Computed values

1. rock-salt ScP (Fm-3m): PBE cell volume per atom 18.7 A^3/atom; vs observed: volume 18.74 Å³/atom (diffraction)
2. MgAgBi (F-43m): PET-OMAD-S (machine-learned potential) isotropic Poisson ratio (VRH) 0.375, polycrystalline longitudinal elastic wave velocity v_l 3.051 km s⁻¹, polycrystalline transverse sound velocity 1.366 km s⁻¹, Debye temperature (elastic) 158.3 K
3. AgMo3 (Cmmm): PBEsol electron-phonon resistivity at 300 K 13.2 μΩ-cm
4. cubic trilithium antimonide, +1.8% shear strain between [001] and [110]: PBEsol (remark: without LO-TO splitting) ω_max(Γ) 356 1/cm
5. WHfSi (P3m1): PBEsol (remark: without LO-TO splitting) ω_max(Γ) 429 1/cm
6. WMoC (I-4m2): r²SCAN minimum optical phonon frequency ω_min at the Γ point (imaginary modes negative) 128.7 1/cm
7. CsCl-type ruthenium monoaluminide, +2.4% biaxial strain in the (001) plane: optB88-vdW electronic density of states near the Fermi level (within about 0.2 eV) 0.829 states/eV per atom, avg. Fermi velocity v_F 5.297 10⁵ m/s, Drude plasma energy ħω_p averaged over directions 7.541 eV, ħω_p,ab 7.507 eV, Drude ħω_p (c-axis component) 7.607 eV, (ρλ)_avg over directions 5.815 10⁻¹⁶ Ω m²
8. ZnMgSSe (P3m1): LDA (VWN) m_e* 0.16 m_0
9. rock-salt strontium monosulfide, -0.75% biaxial strain in the (001) plane: PBE+D3(BJ) reciprocal of the direction-averaged inverse hole effective mass 0.527 m_0, total energy per atom referenced to zero strain 1.564 meV per atom, half-trace of the in-plane stress tensor (compression negative) -1.075 GPa
10. hexagonal magnesium diboride, -1% uniaxial strain along [11-20]: PET-OMat-S (machine-learned potential) cell volume per atom 9.5 A^3/atom; vs observed: unstrained MgB2 (P6/mmm): volume 9.68 Å³/atom (diffraction)
11. YScN2 (P3m1): PBEsol cell volume per atom 15.1 A^3/atom
12. AlB2-type TaB2 (P6/mmm): PET-MAD-S 1.6 (machine-learned potential) incompressibility 250 GPa; vs observed: bulk modulus 336.3 GPa (AlB2-type hexagonal, powder, equation of state from high-pressure X-ray diffraction)
13. IrAg (P4/mmm): vdW-DF-cx electronic density of states near the Fermi level (within about 0.4 eV) 1.331 states/eV per atom, spin polarisation of the electronic states near the Fermi level -3.09 %, highest spin magnetic moment among all atomic sites 0.201 μ_B
14. NaN3 (R-3m), started as R3m: vdW-DF-C09 calculated minimum vertical band gap 4.185 eV
15. Ti (titanium) (P6/mmm), +2.25% shear strain between [11-20] and [0001]: EAM (force field) total energy per atom referenced to zero strain 0.432 meV per atom, shear component of the stress tensor 0.339 GPa
16. spinel Al2MgSe4: PBE0@PBE calculated minimum vertical band gap 3.319 eV